Calculated properties

Formula, Symmetry, System, Theory, Remark, Result, observed
matlockite-type CaClH, -, -, r2SCAN meta-GGA, -, crystallographic density D_x 2.54 g/cc; energy relative to competing phases -31 meV atom⁻¹; cohesion energy 3.65 eV per atom, "density = 2.45 g/cm³ (PbClF type, 298 K)"
cubic CrMn, "Pm3̄m, #221", -, r2SCAN+rVV10, -, largest local moment 3.68 μB; saturation magnetic polarisation J_s 0.32 T; magnitude of the spin polarization at the Fermi level 7 %, -
MoPt2-type Pt₂V, "Immm, #71", -, DFT (PBE), -, average volume per atom 15 Å³ per atom, volume = 14.39 Å³/atom (diffraction)
trigonal Ge₅O₁₄Pb₃Zn, "P321, #150", -, DFT (PBEsol), -, average volume per atom 13 Å³ per atom, -
"magnesium-doped CuAlO₂ containing 50 mol% CuGaO₂, with a dopant concentration of 10^20.5 cm⁻³, after growth in 10^−2 bar of hydrogen at 700 °C, copper share 1 and anion share 0.6 followed by annealing at 600 °C", -, -, our DFT code (r2SCAN), "hydrogen from H2 or its compound with the anion, whichever gives it the lower chemical potential; in holes, at the solubility limit", log10 of the doping limit in cm⁻³ 20.98, -
cubic AuPbTh, "F4̄3m, #216", -, r2SCAN meta-GGA, -, average volume per atom 28 Å³ per atom, -
tetragonal BeF₄NaTl, "I4̄, #82", -, r2SCAN meta-GGA, -, calculated lowest direct bandgap 5.66 eV, -
"Ge with 39% Si, doped with 10^19.9 cm⁻³ Ga, grown at 900 °C", -, -, VASP (PBEsol with hybrid band edges), -, decimal logarithm of the hole number density per cubic centimetre 19.90; log₁₀ solid solubility (cm⁻³) 20.36; thermodynamic supersaturation -0.253 eV, -
CuI–CuBr alloy (20% CuBr) doped with Na to 10^17.3 cm⁻³ and grown at 350 °C at anion share 0.4, -, -, VASP (PBEsol with hybrid band edges), -, decimal logarithm of the hole number density per cubic centimetre 18.20; base-10 logarithm of the compensating charge per cubic centimeter 18.69, -
monoclinic FO₃Tc, "P2₁, #4", -, HSE06 hybrid DFT, -, calculated lowest direct bandgap 3.66 eV, -
triclinic F₁₂PbSb₂, "P1̄, #2", -, HSE06 hybrid DFT, -, calculated lowest direct bandgap 7.01 eV; bandgap calculated with spin–orbit coupling (SOC) 6.55 eV, -
orthorhombic GeIr₃Sn₂Th₃, "Amm2, #38", (011) face, "PET-MAD, on structures that it relaxed and DFT didn't", "on the ThIrSn side of (011), nearest to Ir and Th", "activation energy for dissociative chemisorption of N₂(g) (ML potential energies and geometries) 0.42 eV; dissociation barrier of adsorbed N₂ (MLIP, on MLIP-relaxed structures) 0.74 eV; energy of the N₂ dissociation transition state, optimised and evaluated with a machine-learned interatomic potential 0.42 eV; MLIP energy of adjacent coadsorbed N₂ fragments (MLIP-relaxed structures) -1.53 eV", -
orthorhombic Gd₂Mo₃O₁₂, -, "neutral vacant O site, O-rich", r2SCAN meta-GGA, -, E_f 5.1 eV, -
"BAs incorporating 10% BP and 10^18.75 beryllium atoms per cm³, grown at 900 °C with anion share 0.5 under a hydrogen pressure of 10^−3 bar and subsequently heat-treated at 575 °C", -, -, VASP (PBEsol with hybrid band edges), -, decimal logarithm of the hole number density per cubic centimetre 18.75; thermodynamic supersaturation -0.180 eV, -
"4H-SiC, doped with 10^20.2 cm⁻³ Al, grown at 2100 °C with anion share 1", -, -, VASP (PBEsol with hybrid band edges), "in holes, at the solubility limit", log10 of the doping limit in cm⁻³ 17.86, -
Tl(BF4)F2, P21, -, r2SCAN+rVV10, -, ΔH_f -2.5 eV per atom, -
orthorhombic CuNaO₂, "Cmcm, #63", -, BEEF-vdW, -, calculated lowest direct bandgap 0.86 eV, -
"Si: silicon with 1 C, 2 N and 1 H added, and 1 Si removed, in charge state +1, structure 63320a", -, -, our DFT code (PBEsol), -, energy referenced to the starting point -2.71 eV, -
"P/O co-doped GaSe (P: 10^18.65 cm⁻³, O: 10^16 cm⁻³, growth temperature: 710 °C, anion share: 1)", -, -, our DFT code (r2SCAN), -, decimal logarithm of the hole number density per cubic centimetre 17.44; E_A − E_V 0.193 eV; base-10 logarithm of the compensating charge per cubic centimeter 13.77; thermodynamic supersaturation 0.377 eV, -
impurity atom of cadmium in the Al₁₅Ga₁₅In₆N₃₆ lattice, -, -, VASP (PBE), -, energy level above the valence-band maximum (VBM) 0.3789 eV; common logarithm of the hole capture coefficient C_h -6.83 cm³/s; DLTS signal peak temperature T_p 191 K; emission energy 2.82 eV, -
MgPt2TiO4, C2/m, -, r2SCAN meta-GGA, -, average volume per atom 11 Å³ per atom, -
rhombohedral AlGaPt, "R3̄m, #166", -, r2SCAN meta-GGA, -, ΔH_f -0.8 eV per atom, -
"nitrogen-doped Cu₂O with a dopant concentration of 10^18 cm⁻³, grown at 700 °C with anion share 1 and a hydrogen partial pressure of 10^0 bar", -, -, our DFT code (r2SCAN), "hydrogen from H2 or its compound with the anion, whichever gives it the lower chemical potential; in holes, at the solubility limit", log10 of the doping limit in cm⁻³ 19.39, -
GdRuC, P-6m2, -, r2SCAN meta-GGA, -, ΔH_f -0.1 eV per atom, -